First-principles data

Task: estimate the DFT (r2SCAN) result for K3Na2Hg3 intermetallic (space group P63/mcm).
Answer: spectral width of the transparent region above the lowest plasmon frequency 0.40 eV, energy width of the hyperbolic regime 0.00 eV, chroma 5, lightness L* 90, CIELAB red–green component 0.00 and b* component in CIE L*a*b* color space 5

Q: What does r2SCAN+rVV10 give for CaLaN2H (space group Pmn21)?
A: The formation enthalpy is -1.2 eV atom⁻¹.

Q: What does DFT (r2SCAN) give for the barium copper oxide BaCu2O2 (space group I41/amd)?
A: The density is 5.98 g/cm³ and the energy of cohesion is 4.60 eV atom⁻¹.

Q: What does an optimally tuned hybrid (PBE-based) give for the potassium indium telluride KInTe2 (space group I4/mcm)?
A: The tuned short-range exact-exchange mixing parameter is 32.8 % and the quadratic spread of the Wannier function used to tune the functional is 2.90 Å².

Task: estimate the DFT (r2SCAN) result for Li5OBr3 (space group P4/mmm) (remark: without LO-TO splitting).
Answer: top zone-centre optical mode 541 cm^-1

Q: What does r2SCAN+rVV10 give for Hg3TaClF5 (space group Cm)?
A: The formation enthalpy is -2.2 eV atom⁻¹.

Task: estimate the r2SCAN+rVV10 result for GaCr3O4(OH)4 (space group R3m).
Answer: density 4.31 g/cm³, formation energy ΔEcp relative to the most competing phases 25 meV/atom and energy of cohesion 4.81 eV atom⁻¹

When Tl4Ta2S11 (P-1) is measured, the volume is 25.74 Å³/atom (diffraction).
Q: What does r2SCAN+rVV10 give for the thallium tantalum sulfide Tl4Ta2S11 (space group P-1)?
A: The mean atomic volume is 25 Å³ per atom.